DFT-r2SCAN run on rhombohedral Na4HgP2 (space group R-3m, no. 166) finished: volume = 25.9 Å³ per atom [expt.: volume 26.32 Å³/atom (diffraction)]
DFT-HSE06 run on orthorhombic Sc3CoAg2 (space group Cmmm, no. 65), +1.2% isotropic strain within the (001) plane finished: volume = 18.6 Å³ per atom
PET-OMat-S (machine-learned potential) run on monoclinic AgZn2InSe4 (space group Pm, no. 6) finished: volume = 26.3 Å³ per atom
DFT-PBEsol run on Ti5Co (space group Cmmm) finished: volume = 15.1 Å³ per atom
SevenNet-0+D3(BJ) (machine-learned potential) run on monoclinic AgAlSe2O8 (space group C2/m, no. 12), external pressure of 6 GPa finished: volume = 11.7 Å³ per atom
rVV10 run on monoclinic CrAsS4 (space group C2/m, no. 12), starting from C2/m structure 1 finished: volume = 21.3 Å³ per atom
DFT-r2SCAN run on orthorhombic Au4InSn2Sb (space group Pmm2, no. 25) finished: volume = 22.0 Å³ per atom
DFT-r2SCAN run on InMgSb (space group R3m), -3.6% biaxial strain in the (0001) plane finished: volume = 26.8 Å³ per atom
DFT-r2SCAN run on hcp magnesium metal (space group P6_3/mmc, no. 194), +1% isotropic strain within the (0001) plane (remark: doubtful: the k-mesh, or the interpolation on it, may be too coarse) finished: volume = 22.8 Å³ per atom [expt.: unstrained Mg (P63/mmc): volume 23.79 Å³/atom (diffraction)]
DFT-r2SCAN run on CaCrRh2 (space group P4/mmm) finished: volume = 16.4 Å³ per atom
DFT-r2SCAN run on tetragonal ordered InP0.875Sb0.125 (space group P-4m2, no. 115) finished: volume = 26.8 Å³ per atom
optPBE-vdW run on Co3Zn2Ga (space group P-3m1) finished: volume = 12.0 Å³ per atom
MACE-MPA-0 (machine-learned potential) run on tetragonal Hf2Ir2Co2GaAl (space group P-4m2, no. 115) finished: volume = 14.9 Å³ per atom
DFT-PBEsol run on tetragonal HfCuIr2Co2Al2 (space group P-4m2, no. 115), -1.5% isotropic strain within the (001) plane finished: volume = 13.1 Å³ per atom
MACE-MPA-0 (machine-learned potential) run on orthorhombic MgZrSc5Sn (space group Amm2, no. 38) finished: volume = 23.1 Å³ per atom
SevenNet-l3i5 (machine-learned potential) run on orthorhombic Ta5VPtSb (space group Pmm2, no. 25) finished: volume = 17.6 Å³ per atom
rev-vdW-DF2 run on hexagonal V2MoSe6 (space group P-6m2, no. 187), +2% strain applied along the [11-20] axis finished: volume = 21.0 Å³ per atom
DFT-r2SCAN run on orthorhombic LaRuRhPt3 (space group Imma, no. 74) finished: volume = 18.1 Å³ per atom
r2SCAN+D3(BJ) run on triclinic C10H24Cu2N4O8 (space group P-1, no. 2) (remark: not the ground state) finished: volume = 8.3 Å³ per atom [expt.: volume 8.57 Å³/atom (123 K, diffraction)]
vdW-DF-C09 run on rhombohedral ScGeSbS4 (space group R3m, no. 160) finished: volume = 21.7 Å³ per atom
DFT (LDA) run on cubic In3GaO (space group Pm-3m, no. 221) finished: volume = 20.8 Å³ per atom
DFT-PBEsol run on BeHgGe2As4 (space group Fmm2) finished: volume = 22.3 Å³ per atom
SevenNet-0 (machine-learned potential) run on rhombohedral LiLa2FeO6 (space group R-3, no. 148), +1.5% strain applied along the [0001] axis (remark: not the ground state) finished: volume = 11.7 Å³ per atom
SevenNet-l3i5 (machine-learned potential) run on orthorhombic MnFeIn (space group Pnma, no. 62) (remark: doubtful: it relaxed to a cell whose proportions differ from the given one's by over 8%) finished: volume = 15.7 Å³ per atom
DFT-PBEsol run on cubic Co4CuSe8 (space group F-43m, no. 216), -0.5% isotropic strain within the (111) plane finished: volume = 17.9 Å³ per atom
PET-OMat-S (machine-learned potential) run on orthorhombic CdNiO2 (space group Pmmm, no. 47) finished: volume = 11.8 Å³ per atom
DFT-PBEsol run on Be3Mg3SeTe5 (space group P3m1) finished: volume = 26.3 Å³ per atom
DFT-PBEsol run on tetragonal ordered Cd0.5Zn0.5O (space group I4_1/amd, no. 141) finished: volume = 11.5 Å³ per atom
PET-OMat-S (machine-learned potential) run on Hf3Rh (space group Pm-3n) finished: volume = 19.5 Å³ per atom
DFT-r2SCAN run on orthorhombic Pd10CdGaAs2 (space group Pmmm, no. 47), +0.5% isotropic strain within the (100) plane finished: volume = 15.9 Å³ per atom
DFT-PBEsol run on Pb5S2SeTe2 (space group C2/m) finished: volume = 29.0 Å³ per atom
DFT-PBEsol run on rhombohedral TaCrW2C3 (space group R3m, no. 160) finished: volume = 10.8 Å³ per atom